DFT results

Within rVV10, Ba2BiSbO6 [C2/m, No. 12] (+3% uniaxial strain along [100]) is found to have a mean atomic volume of 16.5 Å3/atom. In the lab, unstrained Ba2BiSbO6 (C2/m) shows a volume of 15.54 Å³/atom (diffraction).

Li3RhO4 [Cmmm, No. 65] (+2% biaxial strain in the (010) plane, other dimensions held) was studied in TASK, where its maximum atom-resolved spin moment equals 1.093 μ_B.

Within LDA, A15 Mo3Sn [Pm-3n, No. 223] (-1% biaxial strain in the (001) plane) is found to have an electronic density of states near the Fermi level (within about 0.2 eV) of 0.604 states/eV per atom.

Within r2SCAN, YPdZn4 [R3m, No. 160] is found to have an electronic density of states near the Fermi level (within about 0.2 eV) of 0.493 states/eV per atom.

Within HSE06, Ti2TaBi [P4/mmm, No. 123] (remark: without LO-TO splitting) is found to have a highest optical phonon frequency at Γ of 252 cm^-1.

Sn2Si2Ge [R3m, No. 160] (-0.8% uniaxial strain along [0001]) was studied in PET-OMat-S (machine-learned potential), where its energy relative to the unstrained structure equals 0.543 meV atom⁻¹ and its uniaxial tensile stress (negative in compression) equals -0.814 GPa.

Within AM05, B3 BeSe (+2.4% biaxial strain in the (111) plane) is found to have a mean atomic volume of 17.6 Å3/atom.

Y3SeS2F3 [R32, No. 155] was studied in r2SCAN, where its average high-frequency dielectric constant equals 5.478, its static refractive index n(0) averaged over directions equals 2.341 and its birefringence Δn (n_e − n_o) equals 0.038.